Computed values

Compound, Space group, System, expt., Method, Result
tetragonal scandium niobium silicide (ScNbSi), "P4/nmm, No. 129", -, -, r²SCAN, elongation ratio of the Wulff shape 1; flatness of the equilibrium crystal shape 1.49; largest {hkl} Wulff area fraction 34 %; Wulff-shape surface energy Σγ_hkl A_hkl/ΣA_hkl 1.656 J m⁻²; 5 nm particle formation energy -0.437 eV atom⁻¹; Wulff crystal sphericity 0.90
β-FeBiO3, "Pnma, No. 62", -, "FeBiO3 (R3c): ordered moment = 3.8 μB (for Fe, approximate), saturation magnetisation = 0.03213 T (298 K, weak ferromagnetism of thin film, fields up to 10 kOe, VSM)", r2SCAN+U, maximum local magnetic moment 3.95 μB; magnetization 0.00 T; ferromagnetic stabilization energy relative to the lowest competing magnetic order -197 meV per magnetic atom
cubic Ni2SiO4, "Fd-3m, No. 227", (2 1 1) face, -, r2SCAN+U+rVV10, E_surf 2.3 J m⁻²
Cu2GeTe2Se, Imm2, (112) surface, -, r2SCAN+rVV10, E_surf 0.5 J m⁻²
monoclinic Ti3O13P3, "P21/m, No. 11", -, -, r²SCAN, maximum local magnetic moment 0.63 μB; magnetization 0.00 T; ferromagnetic stabilization energy relative to the lowest competing magnetic order -35 meV per magnetic atom
Sr2Rh2Cu, Immm, neutral Sr vacancy, -, r²SCAN, M_tot(with vacancy) − M_tot(pristine) 0.01 μB
triclinic TaBi7Si8O28, "P1, No. 1", -, -, r²SCAN, bulk modulus B 79 GPa
orthorhombic strontium tungsten oxide (Sr2WO5), "Pnma, No. 62", -, "Sr2WO5 (Pna21): band gap = 4.0 eV (powder, UV-vis diffuse reflectance)", HSE, calculated direct band gap 4.46 eV; calculated SOC-corrected band gap 4.40 eV; mass per unit volume 6.64 g cm⁻³; energy relative to competing phases 10 meV/atom
hexagonal HoY3 intermetallic, "P63/mmc, No. 194", -, -, r²SCAN, minimum swap energy ΔE_swap over pairs of unlike atoms 0.00 eV
trigonal NiCu2 intermetallic, "P-3m1, No. 164", -, -, r2SCAN+rVV10, elongation ratio of the Wulff shape 1; flatness of the equilibrium crystal shape 1.063; Wulff-shape surface energy Σγ_hkl A_hkl/ΣA_hkl 2.18 J m⁻²; 5 nm particle formation energy 0.211 eV atom⁻¹; Wulff crystal sphericity 0.93
double perovskite WNiCa2O6, -, -, -, r²SCAN, mass per unit volume 6.09 g cm⁻³; energy relative to competing phases -4 meV/atom; energy of cohesion 6.02 eV atom⁻¹
tetragonal ScMo intermetallic, "P4/nmm, No. 129", -, -, GGA-PBEsol, E_f 0.0 eV atom⁻¹